PBE run on Li2Ba (space group P6/mmm, hexagonal) finished: atomic volume = 38 Å^3/atom
PBEsol run on B2AsSb (space group P-4m2, tetragonal) finished: E_f = 0.2 eV per atom
LDA run on elpasolite YLiCs2Cl6, under 1.5 GPa (remark: without LO-TO splitting) finished: highest Γ-point phonon frequency = 313 cm⁻¹
LDA run on Ge2PbC3 (space group P3m1, trigonal) finished: average DOS within approximately ±0.2 eV of the Fermi level = 0.189 states/eV per atom
PBE run on β-brass (ZnCu) (space group Pm-3m, cubic) finished: average DOS within approximately ±0.2 eV of the Fermi level = 0.240 states/eV per atom, avg. Fermi velocity vF = 13.81 10⁵ m/s
PBE+D3(BJ) run on InGa3SeS3 (space group P3m1), -3% uniaxial strain along [0001], other dimensions held (remark: doubtful) finished: direction-averaged optical dielectric constant = 7.397
LDA run on ordered SnS0.5Se0.5 (space group R-3m, rhombohedral), under biaxial strain of -3% in the (10-10) plane, other dimensions fixed finished: min. optical phonon freq. at Γ (imag. as negative) = 48.80 cm⁻¹
PBE run on TiSiO4 (space group P-6m2, hexagonal) finished: E_f = -2.9 eV per atom
PBE run on BiCuCl4 (space group C2/m, monoclinic) (remark: doubtful: it includes the strain energy of another functional's geometry) finished: E_f = -0.7 eV per atom
LDA run on 1T-PtSe2 (space group P-3m1, trigonal) finished: atomic volume = 19 Å^3/atom; vs experimental value: volume 20.18 Å³/atom (diffraction)
revPBE run on Co9Mo (space group P-6m2, hexagonal) finished: average DOS within approximately ±0.2 eV of the Fermi level = 0.919 states/eV per atom, degree of spin polarisation around EF = -47.03 %, maximum local spin moment = 1.624 Bohr magnetons
PBEsol run on ordered Hf0.25Zr0.75O2 (space group C222, orthorhombic) finished: Debye temperature from elastic constants = 369.7 K
PBE run on FePt3Ni2 (space group Pmmm), +1.5% biaxial strain in the (001) plane (remark: doubtful) finished: net spin moment = 0.9 μ_B/atom
PET-OMat-S (machine-learned potential) run on Mo4Ta3Ti (space group Cmm2, orthorhombic), under biaxial strain of -0.5% in the (010) plane finished: total energy per atom referenced to zero strain = 0.664 meV/atom, mean in-plane stress σ∥ (positive = tensile) = -1.329 GPa
PBEsol run on TaBiO4 (space group Cmmm, orthorhombic) finished: E_f = -2.2 eV per atom
vdW-DF run on LiAg3S2 (space group Ibam, orthorhombic), +1.5% strain along the [100] axis, no transverse cell relaxation finished: computed smallest valence-to-conduction band gap at the same k-point = 1.942 eV
PBEsol run on Os2Si3 (space group Pbcn, orthorhombic), under biaxial strain of +3% in the (001) plane finished: computed energy gap = 1.1 eV; vs experimental value: unstrained Os2Si3 (orthorhombic, Pbcn): band gap 2.3 eV
MACE-MPA-0+D3(BJ) (machine-learned potential) run on GaInCu2O4 (space group P-3m1, trigonal), under biaxial strain of -2.4% in the (0001) plane finished: total energy per atom referenced to zero strain = 9.327 meV/atom, mean in-plane stress σ∥ (positive = tensile) = -4.984 GPa
PBE run on Cr4AlCuS8 (space group F-43m, cubic), under 3 GPa finished: computed energy gap = 0.0 eV
PBEsol run on AlIn2Sb3 (space group P-3m1, trigonal) finished: elastic modulus C33 = 67.19 GPa, elastic modulus C44 = 33.03 GPa, VRH Poisson's ratio = 0.402, vL (polycrystal) = 3.382 km s⁻¹, transverse acoustic velocity vT in polycrystalline form = 1.367 km s⁻¹, Debye temperature from elastic constants = 155.6 K
LDA run on ordered HgSe0.5Te0.5 (space group P-4m2, tetragonal) (remark: without LO-TO splitting) finished: highest Γ-point phonon frequency = 159 cm⁻¹
PBEsol run on Al5GaP3As3 (space group P3m1, trigonal), under biaxial strain of -2% in the (0001) plane finished: low-frequency dielectric constant = 11
PBEsol run on HfW2Si6 (space group C2/m) finished: atomic volume = 14 Å^3/atom
GFN1-xTB (tight binding) run on alpha-Si3N4 (space group P31c, trigonal), ε_[11-20] = -0.5%, uniaxial finished: atomic volume = 11 Å^3/atom; vs experimental value: unstrained Si3N4 (P31c): volume 10.49 Å³/atom (diffraction)
PBEsol run on ordered Mg0.5Cd0.5C6 (space group P6/mmm, hexagonal), under 20 GPa finished: unit cell dimension a = 4.241 Å, length of lattice vector c = 8.160 Å, density = 3.670 g/cm3, mean nearest-neighbor separation = 1.556 Å, minimum distance from Mg to its nearest neighbors = 2.245 Å, d_max from Mg to its first coordination shell = 2.245 Å
r2SCAN run on MnCdS2 (space group Cm, monoclinic), ε_[100] = +2.4%, uniaxial finished: net spin moment = 0.0 μ_B/atom
GW (G0W0 from PBE) run on TiSiC2 (space group R3m, rhombohedral), at the lattice parameters of HfSiC2 finished: computed energy gap = 1.7 eV
PBEsol run on Be4CdSTe4 (space group Imm2, orthorhombic) finished: E_f = -0.3 eV per atom
PBE run on Pd2SeTe (space group P-6m2), +2% biaxial strain in the (0001) plane (remark: without LO-TO splitting) finished: highest Γ-point phonon frequency = 186 cm⁻¹
LDA run on In2O2ClBr (space group Pmm2) (remark: doubtful: it includes the strain energy of another functional's geometry) finished: E_f = -1.6 eV per atom
PBE run on B2 RuZr, under biaxial strain of -1.2% in the (001) plane finished: average DOS within approximately ±0.2 eV of the Fermi level = 0.326 states/eV per atom, avg. Fermi velocity vF = 6.539 10⁵ m/s, total energy per atom referenced to zero strain = 5.817 meV/atom, mean in-plane stress σ∥ (positive = tensile) = -4.510 GPa
WC run on PbIn3 (space group Cmmm, orthorhombic), at the lattice parameters of In3Ga (remark: without LO-TO splitting) finished: highest Γ-point phonon frequency = 137 cm⁻¹